tetragonal FeTe (P4/nmm), ultrathin sheet, 2L
functional: DFT (LDA)
magnetic moment: 1.0 Bohr magnetons per atom

Bi3Sb3Se4Te5, ultrathin sheet
functional: r2SCAN+rVV10
remark: doubtful
conduction band minimum below the vacuum level: 4.3 eV

ordered Bi2S1.5Te1.5 (Cm)
functional: RPBE+D3
hole effective mass (harmonic mean over directions): 0.299 m0

moganite (SiO2)
functional: DFT (r2SCAN)
average volume per atom: 13 Å^3/atom
experiment: volume 12.67 Å³/atom (298 K, diffraction)

Cd4Se3S (P-43m), Ga substituting for Cd, 1 in 16
functional: PET-OMat-S (machine-learned potential)
ΔE_sub: 0.4 eV

MgGeN2 (11-20) surface (P3m1), d_slab = 9.7 Å
functional: PET-OMat-S (machine-learned potential)
surface formation energy: 1.1 J m⁻²

Li2MgZrO4 (100) surface (I-4m2), d_slab = 6.3 Å
functional: hybrid DFT (HSE06)
calculated band gap Eg: 4.5 eV

AlCl3 (C2/m), neutral Cl monovacancy (site 1 of 2), biaxial ε∥ = -1.5% on (001), 32 atoms/cell
functional: PBE+D3(BJ)
average outward displacement of the defect's nearest neighbors: -0.036 Å
largest host-atom relaxation distance: 0.269 Å

D03 Cu3Al (Fm-3m)
functional: DFT-PBEsol
remark: doubtful: the k-mesh, or the interpolation on it, may be too coarse
mean density of states in a window of roughly ±0.4 eV centred on EF: 0.268 states/eV per atom

Rh2CoNi2Al5 (100) surface (C2/m), d_slab = 5.9 Å
functional: DFT-PBEsol
average distance from each atom to its closest neighbor: 2.387 Å
film thickness measured between the outermost atomic centers: 4.533 Å
shortest interatomic distance d_min: 2.280 Å

beta-Sn3N4 (P63/m)
functional: PET-OMat-S+D3(BJ) (machine-learned potential)
formation energy: 0.2 eV/atom

HfZrTi4N6 (C2/m)
functional: DFT (r2SCAN)
calculated band gap Eg: 0.0 eV

La2Au6SnSiAl2 (C2/m)
functional: DFT-PBE
formation energy: -0.6 eV/atom

BiSbSeTe2 (R3m), sheet, 1 layer
functional: PBE+D3
remark: doubtful: it includes the strain energy of another functional's geometry
formation energy: -0.2 eV/atom

monoclinic HfO2 (P21/c), (010) surface, 10.3 Å film
functional: vdW-DF-cx
IP: 3.8 eV

delafossite AgAlO2 (R-3m), (11-20) surface, 8.6 Å film
functional: HSE06@PBE
calculated minimum direct band gap: 2.795 eV